First-principles data

| Compound | Space group | System | measured | Theory | Result |
|---|---|---|---|---|---|
| Pt4GeHf | P-6m2, hexagonal | - | - | PET-MAD-S 1.6 (machine-learned potential) | min. optical phonon freq. at Γ (imag. as negative) -34.39 cm-1 |
| MgGeO3 | R32, rhombohedral | -0.8% biaxial strain in the (11-20) plane | unstrained MgGeO3 (C2/c): volume 10.88 Å³/atom (293 K, diffraction) | rigid-ion Morse (force field) | cell volume per atom 9.7 A^3/atom |